{"compound": "tetragonal Sc2Ba2O5", "space_group": "P4/mmm, no. 123", "system": "at 20 GPa", "method": "DFT (PBEsol)", "volume per atom [A^3/atom]": 13.4}
{"compound": "cubic IrCr3", "space_group": "Pm-3n, no. 223", "method": "rMS-RPBEl", "volume per atom [A^3/atom]": 12.1, "experiment": "volume 12.85 Å³/atom (diffraction)"}
{"compound": "orthorhombic SnZrTe4", "space_group": "Cmc21, no. 36", "system": "+0.75% uniaxial strain along [010]", "method": "rev-vdW-DF2", "volume per atom [A^3/atom]": 31.8}
{"compound": "rhombohedral AlK3F6", "space_group": "R-3, no. 148", "method": "hybrid DFT (HSE06)", "volume per atom [A^3/atom]": 15.9}
{"compound": "tetragonal Fe3RuTi4", "space_group": "I4/mmm, no. 139", "method": "vdW-DF3-opt1", "volume per atom [A^3/atom]": 12.9}
{"compound": "monoclinic ordered Cd0.25Hg0.25Zn0.5Te", "space_group": "Cm, no. 8", "method": "Stillinger-Weber (force field)", "volume per atom [A^3/atom]": 31.0}
{"compound": "AgSeO3", "space_group": "C2/m", "method": "r2SCAN+D3(BJ)", "volume per atom [A^3/atom]": 15.7}
{"compound": "C2H6N10O2", "space_group": "P-1", "system": "-1% biaxial strain in the (001) plane", "method": "r2SCAN+D4", "volume per atom [A^3/atom]": 8.6, "experiment": "unstrained C2H6N10O2 (P-1): volume 8.73 Å³/atom (153 K, diffraction)"}
{"compound": "cubic perovskite NbCaO3", "method": "DFT (r2SCAN)", "volume per atom [A^3/atom]": 12.8}
{"compound": "triclinic Al2AgCuTe4", "space_group": "P1, no. 1", "method": "DFT (PBEsol)", "volume per atom [A^3/atom]": 28.6}
{"compound": "monoclinic PbRuLaSi", "space_group": "P21/m, no. 11", "method": "DFT (r2SCAN)", "volume per atom [A^3/atom]": 22.5}
{"compound": "rhombohedral Al2CoFe4", "space_group": "R-3m, no. 166", "system": "at 4 GPa", "method": "MACE-MPA-0 (machine-learned potential)", "volume per atom [A^3/atom]": 11.6}
{"compound": "orthorhombic Al6W2Ta3", "space_group": "Cmmm, no. 65", "method": "DFT (r2SCAN)", "volume per atom [A^3/atom]": 15.9}
{"compound": "trigonal CrMo2W2N5", "space_group": "P3m1, no. 156", "system": "+1.5% uniaxial strain along [0001]", "method": "PET-OMat-S (machine-learned potential)", "volume per atom [A^3/atom]": 10.1}
{"compound": "Br", "space_group": "Cmce", "system": "at 2 GPa", "method": "r2SCAN+D3(BJ)", "volume per atom [A^3/atom]": 27.9, "experiment": "Br (Cmce) at ambient pressure: volume 33.99 Å³/atom (250 K, diffraction)"}
{"compound": "rhombohedral Ni3IrV4", "space_group": "R-3m, no. 166", "system": "at 3 GPa", "method": "MACE-MPA-0 (machine-learned potential)", "volume per atom [A^3/atom]": 12.7}
{"compound": "trigonal Al4Au3Co", "space_group": "P-3m1, no. 164", "method": "DFT (r2SCAN)", "volume per atom [A^3/atom]": 17.1}
{"compound": "orthorhombic ordered SnPbSe0.5Te1.5", "space_group": "Cmmm, no. 65", "system": "at 2 GPa", "method": "DFT (PBEsol)", "volume per atom [A^3/atom]": 29.9}
{"compound": "monoclinic Ni10Pd4CoFe", "space_group": "C2/m, no. 12", "system": "+0.5% uniaxial strain along [010]", "method": "DFT (PBEsol)", "volume per atom [A^3/atom]": 11.8}
{"compound": "rhombohedral CuGaSO", "space_group": "R3m, no. 160", "method": "SOGGA11-X", "volume per atom [A^3/atom]": 15.2}
{"compound": "Cd2Si2PAs3", "space_group": "P1", "method": "PET-OMat-S (machine-learned potential)", "volume per atom [A^3/atom]": 24.0}
{"compound": "NbRu5CoAl5", "space_group": "I-4m2", "system": "at 9 GPa", "method": "r2SCAN+rVV10", "volume per atom [A^3/atom]": 12.9}
{"compound": "rhombohedral Al3Ga4P6As", "space_group": "R3m, no. 160", "system": "-1% biaxial strain in the (10-10) plane", "method": "DFT (PBEsol)", "volume per atom [A^3/atom]": 20.3}
{"compound": "CsPdBr3", "space_group": "P63/mmc", "method": "DFT (r2SCAN)", "volume per atom [A^3/atom]": 30.9}
{"compound": "tetragonal BiPd9Fe2", "space_group": "I4/mmm, no. 139", "system": "at 2.5 GPa", "method": "DFT (PBEsol)", "remark": "not the ground state", "volume per atom [A^3/atom]": 14.8}
{"compound": "trigonal Cd2HgS2Se", "space_group": "P3m1, no. 156", "method": "DFT (PBEsol)", "volume per atom [A^3/atom]": 26.2}
{"compound": "rhombohedral ReNbS4", "space_group": "R3m, no. 160", "method": "rev-vdW-DF2", "volume per atom [A^3/atom]": 18.0}
{"compound": "Ta5W2", "space_group": "C2/m", "system": "-0.5% biaxial strain in the (001) plane", "method": "DFT (PBEsol)", "volume per atom [A^3/atom]": 16.9}
{"compound": "tetragonal Ga6Ni2Co3Rh", "space_group": "I4/mmm, no. 139", "system": "-1.5% biaxial strain in the (110) plane", "method": "SevenNet-0 (machine-learned potential)", "volume per atom [A^3/atom]": 12.4}
{"compound": "triclinic C9H7N5", "space_group": "P-1, no. 2", "system": "at 1.5 GPa", "method": "rVV10", "volume per atom [A^3/atom]": 9.2, "experiment": "C9H7N5 (P-1) at ambient pressure: volume 10.68 Å³/atom (293 K, diffraction)"}
{"compound": "monoclinic ScAsS2", "space_group": "C2/c, no. 15", "method": "PET-OMAD-S (machine-learned potential)", "volume per atom [A^3/atom]": 21.1}
{"compound": "triclinic C7H10N2O2", "space_group": "P-1, no. 2", "method": "r2SCAN+rVV10", "volume per atom [A^3/atom]": 8.1, "experiment": "volume 9.08 Å³/atom (diffraction)"}